DFT results

[vdW-DF-cx] hexagonal Ni2Si (remark: doubtful: it includes the strain energy of another functional's geometry): ΔE_f = -0.51 eV per atom [measured: Ni2Si (Pnma): formation enthalpy -33.6 kcal/mol (298 K)]
[DFT (PBEsol)] LaH2F (P4/mmm), same cell size and shape as YH2F: theoretical E_g^dir = 1.113 eV
[DFT (PBE)] La6CdInC2 (P4/mmm), ε_biax = +2.4% in the (110) plane, all other strains zero: theoretical bandgap = 0.00 eV
[DFT (PBEsol)] NbN (P63mc): cell volume per atom = 12.9 Å³/atom [measured: NbN (Fm-3m): volume 10.52 Å³/atom (diffraction)]
[PET-OMat-S (machine-learned potential)] FePt3Ni2 (P2/m) (remark: without LO-TO splitting): maximum zone-center phonon frequency (no LO-TO splitting) = 268 cm^-1
[EAM (force field)] Ta2Co (I4/mcm): cell volume per atom = 15.7 Å³/atom [measured: volume 15.49 Å³/atom (diffraction)]
[SevenNet-0 (machine-learned potential)] perovskite HgTiO3 (R-3c): ΔE_f = -1.88 eV per atom
[DFT-LDA] monoclinic LaTaO4, uniaxially strained by -0.5% along [010]: theoretical bandgap = 3.40 eV
[DFT (PBE)] TaSiC2 (P63mc): D(E) averaged from about 0.2 eV below to about 0.2 eV above E_F = 0.335 states/eV per atom
[PET-OMat-S (machine-learned potential)] Fe4Pd (I4/mmm): stiffness matrix element C44 = 84.87 GPa, ν_VRH = 0.372, v_L (polycrystal) = 5.179 km/s, transverse sound velocity v_t of the polycrystalline aggregate = 2.338 km/s, θ_D from the mean sound velocity = 336.9 K
[DFT (PBEsol)] CsNbWO6 (Imma), +1.5% isotropic strain within the (100) plane: elastic strain energy = 5.214 meV per atom, mean in-plane normal stress in the tension-positive convention = 3.829 GPa
[DFT (PBE)] SrBaRhO4 (I4mm) (remark: doubtful: it includes the strain energy of another functional's geometry): ΔE_f = -1.90 eV per atom
[rev-vdW-DF2] CuInBi (I4mm), same cell size and shape as CuInSn: average nearest-neighbour interatomic distance = 2.847 Å, mean distance between the bismuth site and the 13 closest atoms = 3.231 Å
[DFT (PBEsol)] ordered Hf0.5Zr0.5O2 (P-4m2), +1.5% isotropic strain within the (001) plane (remark: without LO-TO splitting): maximum zone-center phonon frequency (no LO-TO splitting) = 643 cm^-1
[r²SCAN+rVV10] Na3PaF8 (I4/mmm), +1.2% uniaxial strain along [001]: cell volume per atom = 13.1 Å³/atom [measured: unstrained Na3PaF8 (I4/mmm): volume 13.79 Å³/atom (diffraction)]
[DFT (PBE)] TaCr4C5 (R-3m), magnetic ordering: ferromagnetic (remark: doubtful: it includes the strain energy of another functional's geometry): ΔE_f = -0.04 eV per atom
[DFT (PBE)] ordered W0.5Mo0.5 (Cmmm): D(E) averaged from about 0.2 eV below to about 0.2 eV above E_F = 0.539 states/eV per atom, average Fermi velocity = 7.543 10⁵ m/s, G_VRH = 132.1 GPa, Young's modulus E in the Hill approximation = 342.9 GPa, relative energy E_rel (reference: Cmme structure) = -3.51 meV per atom, ν_VRH = 0.298
[PBE+D3(BJ)] ordered In0.25Ga0.75S (P3m1): CBM effective mass = 0.18 mₑ
[r2SCAN meta-GGA] Cu2PbO2 (C2/c), -1.5% biaxial strain in the (010) plane: elastic strain energy = 2.077 meV per atom, mean in-plane normal stress in the tension-positive convention = -1.390 GPa
[DFT (PBE)] LaSbAl2O6 (R32): ΔE_f = -2.63 eV per atom
[DFT (PBEsol)] In3Ga2P5 (R3m), -4.5% biaxial strain in the (0001) plane: CBM effective mass = 0.08 mₑ
[r2SCAN meta-GGA] B2 ThAs: cell volume per atom = 24.3 Å³/atom [measured: ThAs (Fm-3m): volume 26.62 Å³/atom (diffraction)]
[vdW-DF2] ScAl3N4 (Cm), +1% biaxial strain in the (100) plane: directional harmonic mean hole mass ⟨1/m_h*⟩⁻¹ = 2.551 mₑ
[r2SCAN meta-GGA] CoCu (P-6m2), +1.6% uniaxial strain along [11-20]: magnetic moment per atom = 0.87 μB/atom
[BLYP] CaZrSb2 (R-3m): stiffness matrix element C13 = 35.90 GPa, stiffness matrix element C33 = 78.39 GPa, stiffness matrix element C44 = 36.43 GPa, ν_VRH = 0.261, v_L (polycrystal) = 4.124 km/s, transverse sound velocity v_t of the polycrystalline aggregate = 2.345 km/s
[HSE06 hybrid DFT] Cr3Se4, two-dimensional crystal, uniaxially strained by +2% along a shortest lattice vector: magnetic moment per atom = 1.43 μB/atom
[r2SCAN meta-GGA] TaWMo2Si8 (Pmmm), +1.5% biaxial strain in the (100) plane: theoretical bandgap = 0.00 eV
[DFT (PBE)] Pb2HfSnO6 (P4/mmm): CBM effective mass = 0.27 mₑ
[r2SCAN meta-GGA] Rh2Sb (Fm-3m): cell volume per atom = 18.0 Å³/atom [measured: Rh2Sb (Pnma): volume 15.89 Å³/atom (diffraction)]
[MACE-MPA-0 (machine-learned potential)] Co3Pd2Ni3 (Pm), +2% isotropic strain within the (001) plane: cell volume per atom = 12.5 Å³/atom
[DFT (PBEsol)] ordered Si0.5Ge0.5 (Cc), -1% isotropic strain within the (010) plane: longest center-to-vertex distance in the Ge coordination polyhedron = 2.450 Å, strain perpendicular to the (010) plane = 0.516 %
[r2SCAN meta-GGA] Ti4CN3 (C2/m), +0.75% biaxial strain in the (001) plane: longest center-to-vertex distance in the C coordination polyhedron = 2.132 Å, strain perpendicular to the (001) plane = -0.385 %